DFT results

ZrHf2Se6 (P-31m), 2D sheet, 2-layer slab | HSE06@PBE | calculated minimum direct energy gap 2.061 eV
2H-MoTe2 (P63/mmc) | optB88-vdW | calculated minimum direct energy gap 1.009 eV [experimental value: smallest direct gap = 1.06 eV (spectroscopic ellipsometry)]